Calculated properties

With PET-MAD-S 1.6 (machine-learned potential), we obtain for Li5NCl2 in R-3m (+1.5% uniaxial strain along [1-100]) an average volume per atom of 13.7 Å^3/atom. Calculations on InAlN2 in P3m1 with LDA yield a lowest zone-center optical phonon frequency (negative if imaginary) of 144.6 cm⁻¹. Measurements on ZnP2O6 (C2/c) find a volume of 11.31 Å³/atom (diffraction). With MACE-MPA-0 (machine-learned potential), we obtain for ZnP2O6 in C2/c an average volume per atom of 12.1 Å^3/atom. Calculations on hexagonal CdS in P63mc (on the lattice of CdSe) with GGA-PBE yield a mean nearest-neighbour distance of 2.683 Å and a ⟨d_NN⟩ (S site, 4-fold coordination) of 2.686 Å. With PBE+D3(BJ), we obtain for orthorhombic SnSiO4 in Pmmm (at 5 GPa) a calculated min. direct gap of 1.647 eV. Calculations on a 2D form of ZrS2 (on the lattice of SnS2) with WC yield an electron affinity χ of 5.32 eV. With PET-MAD-S 1.6 (machine-learned potential), we obtain for AlCu in R-3m (+2.4% biaxial strain in the (10-10) plane) an E_strained − E_unstrained of 8.847 meV/atom and an average in-plane stress (tensile positive) of 4.302 GPa. With GGA-PBEsol, we obtain for rhombohedral AlInO3 in R-3 an electron effective mass m* of 0.27 m_e. Calculations on Ru4GeSi3 in R3 (+2.4% biaxial strain in the (11-20) plane) with GGA-PBEsol (remark: without LO-TO splitting) yield a highest phonon wavenumber at q = 0 (without LO–TO splitting) of 434 cm⁻¹. With GGA-PBE, we obtain for Hf3V2N5 in R-3m (+3% uniaxial strain along [0001], other dimensions held) a mean nearest-neighbour distance of 2.198 Å, a shortest V–X distance (X in the first shell) of 2.083 Å and a largest V–ligand distance in the first coordination shell of 2.242 Å. Experimentally, unstrained RbBr (Fm-3m) has a band gap of 7.7 eV (single crystal). With B3LYP, we obtain for cubic RbBr in Fm-3m (on the lattice of RbCl) a calculated E_gap of 6.35 eV. Calculations on rhombohedral Ca6NiAu7 in R-3 with GGA-PBE yield an E_f of -0.70 eV atom⁻¹. Calculations on rhombohedral Al2PAs in R3m with PW91 yield a lowest zone-center optical phonon frequency (negative if imaginary) of 90.86 cm⁻¹. Calculations on In3GaBi4 in Pmm2 (+2.4% biaxial strain in the (100) plane) with GGA-PBEsol yield a unit-cell edge length a of 4.703 Å, a lattice constant b of 9.906 Å, a c-axis length of 4.943 Å, a density of 9.015 g/cm³, a mean nearest-neighbour distance of 3.066 Å and a shortest Bi–X distance (X in the first shell) of 3.035 Å. Calculations on orthorhombic HfGe3O8 in Immm with HSE yield a calculated E_gap of 3.10 eV. Experimentally, GeTe (R3m) has a hole mass of 0.3 m_e (2e+20 carriers per cm³, density-of-states). With GGA-PBEsol, we obtain for α-GeTe (+1.5% biaxial strain in the (0001) plane) (remark: doubtful) a harmonic average of the effective mass of holes over crystal directions of 0.151 m_e.